Simulation summary

* ZrTaC2 in R-3m, No. 166, uniaxial strain ∥ [0001]: +1.2%: PBEsol average volume per atom 11.8 Å^3/atom
* silver monoiodide in F-43m, No. 216: GFN1-xTB (tight binding) average volume per atom 36.0 Å^3/atom [measured: volume 34.31 Å³/atom (diffraction)]
* K3NiV2O8 in P-3m1: PBE+U average volume per atom 15.6 Å^3/atom
* Rb3Fe4Ge16 in I4/mmm: PBE average volume per atom 20.6 Å^3/atom
* CoNi3Si4 in R3, No. 146, biaxial ε_∥ = +2%, (0001) plane: MACE-MPA-0 (machine-learned potential) average volume per atom 11.3 Å^3/atom
* ordered Hg0.5Zn0.5Te in R3m, No. 160: PBE average volume per atom 33.1 Å^3/atom
* LiPd2As in Fm-3m: PBE+rVV10L average volume per atom 14.3 Å^3/atom
* ordered Si0.5Ge0.5 in Amm2, No. 38: PBE average volume per atom 22.1 Å^3/atom
* Li8ZrO6 in R-3, No. 148: PET-OMat-S (machine-learned potential) average volume per atom 9.1 Å^3/atom
* BaSrHf2O6 in P4/mmm, No. 123, under 3 GPa pressure: SevenNet-0 (machine-learned potential) average volume per atom 14.3 Å^3/atom
* Ge3Si7 in R3m: r²SCAN average volume per atom 20.8 Å^3/atom
* SnTeO4 in Pnma, No. 62: PBEsol average volume per atom 17.5 Å^3/atom